Within r2SCANh, α-vanadium pentoxide is found to have a computed band gap of 2.91 eV. Experimentally, V2O5 (Pmmn) has a band gap of 2.23 eV.
Within PBE+D3(BJ), trigonal Mg₃Se₂Te [P3̄m1] is found to have a computed band gap of 0.22 eV.
rhombohedral ordered Ge₀.₉Si₀.₁ [R3m] (-1% uniaxial strain along [11-20]) was studied in DFT-r2SCAN, where its computed band gap equals 0.57 eV.
Within DFT-PBEsol, NaLi2O3 [Amm2] is found to have a computed band gap of 1.93 eV.
Within DFT-PBEsol, orthorhombic AlIn₂As₂Sb [Imm2] (on the lattice of In2AlP2Sb) is found to have a computed band gap of 0.28 eV.
Within MS2, hexagonal In₃Br₂I [P6̄m2] is found to have a computed band gap of 0.92 eV.
Within DFT-HSE06, cubic BaTiO3 [Pm-3m] is found to have a computed band gap of 3.19 eV. In experiments on it, the band gap is 3.41 eV (thermal gap from high-temperature equilibrium conductivity (above 600 C), conductivity minimum vs PO2).
Within rSCAN, tetragonal ordered Sn₀.₁₂₅Ge₀.₁₂₅Si₀.₇₅ [P4̄2m] is found to have a computed band gap of 0.33 eV.
hexagonal MoSnS₄ [P6̄m2] (+3% uniaxial strain along [0001]) was studied in GW (G0W0@PBE), where its computed band gap equals 0.49 eV.
Within GW (G0W0@PBE), MgZn2O3 [P3m1] is found to have a computed band gap of 2.74 eV. Measurements on MgZn2O3 (alloy, P63mc) find a band gap of 3.99 eV (film, optical transmission).
hexagonal WSeTe [P6̄m2] was studied in revTPSS, where its computed band gap equals 0.59 eV.
Within HSE06@PBE, monoclinic Zn₄Te₃O [Cm] is found to have a computed band gap of 1.80 eV.